Compound & Symmetry & expt. & Theory & Calculated E_gap [eV] \\
\hline
BiRhS & P213 & - & G0W0 with spin-orbit coupling & 0.80 \\
Ca2ZrTiGe2O10 & P-1 & - & DD-r2SCANH with spin-orbit coupling & 6.06 \\
thortveitite-type Sc2Ge2O7 & - & - & DFT-HSE06 & 6.38 \\
MgGa2SiN4 & Pmn21 & - & DFT-HSE06 & 4.46 \\
PbTi2O6 & C2/m & - & HSEsol & 2.43 \\
foordite SnNb2O6 & - & band gap 2.3 eV & DD-r2SCANH with spin-orbit coupling & 2.77 \\
Ba3ZnO4 & Pnma & - & DFT-HSE06 & 4.36 \\
In2GeS4 & C2/m & - & DD-r2SCANH with spin-orbit coupling & 1.21 \\
Ca2BiF & P21/c & - & DFT-HSE06 & 1.47 \\
ZnAlSbTe & Pmn21 & - & DD-r2SCANH with spin-orbit coupling & 2.14 \\
monoclinic Bi2Te2O5(TeO3)2 & - & - & DFT-HSE06 & 4.09 \\
AlO(OH) & Pmn21 & - & GW (G0W0@r2SCAN) & 9.39 \\